{"formula": "InSbS4", "sg": "P2/m", "xc": "r²SCAN+rVV10", "E_f [eV/atom]": -0.4}
{"formula": "BeCdSi2As4", "sg": "I-4", "xc": "r²SCANh", "E_f [eV/atom]": -0.2}
{"formula": "Ge64Y", "sg": "No. 215", "case": "hydrogen interstitial", "xc": "DFT-r2SCAN", "interstitial hydrogen binding energy [eV]": -0.12, "partial atomic volume of a single added H atom [Å^3]": 3.2, "Δμ_tot of the cell upon incorporation of a single H atom [Bohr magnetons]": 0.00}
{"formula": "Ba3Ca4Au4", "sg": "Immm", "xc": "r²SCAN+rVV10", "compression modulus [GPa]": 33}
{"formula": "ordered Cd0.75Zn0.25S", "sg": "No. 215", "xc": "r²SCAN+rVV10", "density [g/cm³]": 4.70, "signed distance to the hull of all other phases (positive above) [meV atom⁻¹]": 12, "cohesive energy (E_coh) [eV/atom]": 3.06}
{"formula": "AgIn2SbTe2", "sg": "No. 119", "case": "temperature: 300, bands: hse06, doping: 20", "xc": "Boltzmann transport at a constant relaxation time (r²SCAN's bands fitted to HSE06's, with spin-orbit coupling)", "(S²σ)_max for electron doping (CRTA, τ = 10 fs, T = 300 K) [μW/(cm K²)]": 0.7, "n-type PF_max (best axis, 300 K, τ = 10 fs) [μW/(cm K²)]": 0.7, "n-type power factor anisotropy at 300 K (best-axis peak over worst-axis value at the same doping)": 1.0, "CRTA Seebeck coefficient α at a p-type carrier density of 10²⁰ cm⁻³ and 300 K [uV/K]": 90, "p-type conductivity mass at 300 K and a doping level of 10²⁰ cm⁻³ [m_0]": 0.48, "p-type Nv*K* at 300 K and a carrier density of 10²⁰ cm⁻³": 1.7}
{"formula": "B18ClN18Zr36", "sg": "No. 8", "case": "nonmagnetic calculation", "xc": "DFT-r2SCAN", "V/N [Å³ per atom]": 13}
{"formula": "CaNi5", "sg": "No. 191", "case": "double counting: fixed, kelvin: 600", "xc": "r²SCAN+DMFT at 600 K with a fixed double counting, paramagnetic", "DMFT-calculated electronic gap of the paramagnet [eV]": 0.0}
{"formula": "As5Sc", "sg": "No. 11", "xc": "DFT-r2SCAN", "magnetic moment [μB per atom]": 0.0}
{"formula": "MgMoO10P2Rb2", "sg": "No. 1", "xc": "DFT-r2SCAN", "magnetic moment [μB per atom]": 0.0}
{"formula": "BrPd", "sg": "No. 166", "xc": "r²SCAN+rVV10", "density [g/cm³]": 7.06, "signed distance to the hull of all other phases (positive above) [meV atom⁻¹]": 33, "cohesive energy (E_coh) [eV/atom]": 3.23, "electronic DOS g(EF) [per eV per atom]": 0.43}
{"formula": "Al2O5Sn", "sg": "No. 63", "case": "copper interstitial", "xc": "r²SCAN, against HSE06's band edges", "EC − ED [eV]": 0.54, "deepest defect transition level, from the nearer of the VBM and CBM [eV]": 2.41, "acceptor CTL w.r.t. VBM [eV]": 4.56}
{"formula": "Ga2HgSe2", "sg": "No. 166", "xc": "vdW-DF3-opt2", "density [g/cm³]": 6.11, "signed distance to the hull of all other phases (positive above) [meV atom⁻¹]": 29}
{"formula": "O4SnV", "sg": "No. 2", "xc": "r²SCAN+U", "shear modulus [GPa]": 100, "modulus of elasticity [GPa]": 259}
{"formula": "Cd6Sn3Sr2", "sg": "No. 189", "xc": "r²SCAN+rVV10", "shear modulus [GPa]": 25, "modulus of elasticity [GPa]": 63}
{"formula": "zinc blende CdTe", "xc": "rev-vdW-DF2", "magnetic moment [μB per atom]": 0.0}
{"formula": "Si2Zr3", "sg": "No. 127", "experiment": "density 5.9 g/cm³ (tetragonal, theoretical density)", "xc": "DFT-r2SCAN", "density [g/cm³]": 5.85, "signed distance to the hull of all other phases (positive above) [meV atom⁻¹]": -27, "cohesive energy (E_coh) [eV/atom]": 6.21, "electronic DOS g(EF) [per eV per atom]": 0.76}
{"formula": "MnNb2Te6", "sg": "C2/m", "xc": "DFT-r2SCAN", "density [g/cm³]": 6.67, "signed distance to the hull of all other phases (positive above) [meV atom⁻¹]": 42, "cohesive energy (E_coh) [eV/atom]": 3.77, "electronic DOS g(EF) [per eV per atom]": 0.49}
{"formula": "FeO", "sg": "No. 12", "experiment": "FeO (R-3m): volume 10.04 Å³/atom (12 K, diffraction)", "xc": "DFT-HSE06", "V/N [Å³ per atom]": 10}
{"formula": "(01-15)-oriented η-Hf3N2 surface", "sg": "No. 166", "xc": "RPBE", "Ead of N using RPBE [eV]": -2.67}
{"formula": "ordered Mg0.75Cd0.25Se", "sg": "No. 215", "xc": "DD-r²SCANH with spin-orbit coupling", "calculated E_gap [eV]": 3.6}
{"formula": "TaPd12In3", "sg": "Cmmm", "xc": "DFT-r2SCAN", "shear modulus [GPa]": 62, "modulus of elasticity [GPa]": 166}
{"formula": "CaMgSi", "sg": "Pnma", "xc": "DFT-r2SCAN", "magnetic moment [μB per atom]": 0.0}
{"formula": "Al5Co2Ti", "sg": "No. 139", "xc": "DFT-r2SCAN", "compression modulus [GPa]": 140}
{"formula": "Al7La24O48Ti", "sg": "No. 8", "xc": "DFT-HSE06", "calculated E_gap [eV]": 2.0}
{"formula": "Be2CaGe2", "sg": "No. 129", "xc": "DFT-r2SCAN", "E_f [eV/atom]": -0.3}
{"formula": "La3OSi2", "sg": "No. 15", "xc": "r²SCAN+rVV10", "density [g/cm³]": 5.44, "signed distance to the hull of all other phases (positive above) [meV atom⁻¹]": 90, "cohesive energy (E_coh) [eV/atom]": 5.72, "electronic DOS g(EF) [per eV per atom]": 0.52}
{"formula": "Co6TeY12", "sg": "No. 204", "xc": "DFT-r2SCAN", "compression modulus [GPa]": 52}
{"formula": "Zr4Co2In5", "sg": "P2/m", "xc": "DFT-PBEsol", "E_f [eV/atom]": -0.4}
{"formula": "Ga3S6Sc", "sg": "No. 148", "xc": "DFT-r2SCAN", "shear modulus [GPa]": 38, "modulus of elasticity [GPa]": 97}
{"formula": "MoRu2", "sg": "Cmcm", "xc": "DFT-r2SCAN", "magnetic moment [μB per atom]": 0.0}
{"formula": "ordered GeSe0.75S0.25", "sg": "No. 31", "xc": "DFT-HSE06", "calculated smallest valence-to-conduction band separation at the same k-point [eV]": 1.08, "density [g/cm³]": 5.09, "signed distance to the hull of all other phases (positive above) [meV atom⁻¹]": 102}